Calculations on PdSn4 in Ccce with DFT-PBE yield a formation energy of -0.2 eV/atom. In the lab, PdSn4 (Ccce) shows a formation enthalpy of -135 kJ/mol.
With LAK, we obtain for ordered Zr0.25Ti0.75CoSb in No. 215 (remark: doubtful: it includes the strain energy of another functional's geometry) a formation energy of -0.5 eV/atom.
With vdW-DF-cx, we obtain for FeCo2Ni in No. 123 (remark: doubtful: it includes the strain energy of another functional's geometry) a formation energy of 0.0 eV/atom.
Calculations on TiSnSSe3 in Pm with DFT (LDA) (remark: doubtful: it includes the strain energy of another functional's geometry) yield a formation energy of -0.8 eV/atom.
Calculations on Ru3PtO8 in Cmmm with TPSS yield a formation energy of -0.9 eV/atom.
With DFT-PBEsol, we obtain for a nanosheet of WMoSO3 a formation energy of -1.7 eV/atom.
With DFT-PBEsol, we obtain for InAl4BN6 in No. 8 a formation energy of -1.0 eV/atom.
Calculations on InGa3S6 in R3 with DFT-PBE yield a formation energy of -0.5 eV/atom.
Calculations on Mo3S4Se2 in No. 8 with DFT (LDA) (remark: doubtful: it includes the strain energy of another functional's geometry) yield a formation energy of -1.0 eV/atom.
Calculations on a nanosheet of ordered W0.5Mo0.5TeSe with WC (remark: doubtful: it includes the strain energy of another functional's geometry) yield a formation energy of -0.4 eV/atom.
Calculations on α-tellurium dioxide with DFT-PBE (remark: doubtful: it includes the strain energy of another functional's geometry) yield a formation energy of -1.0 eV/atom. In the lab, it shows a formation enthalpy of -322.6 kJ/mol (298 K).
Calculations on Ca3Zn6As3Bi2P in No. 157 with PET-OMat-S (machine-learned potential) yield a formation energy of -0.5 eV/atom.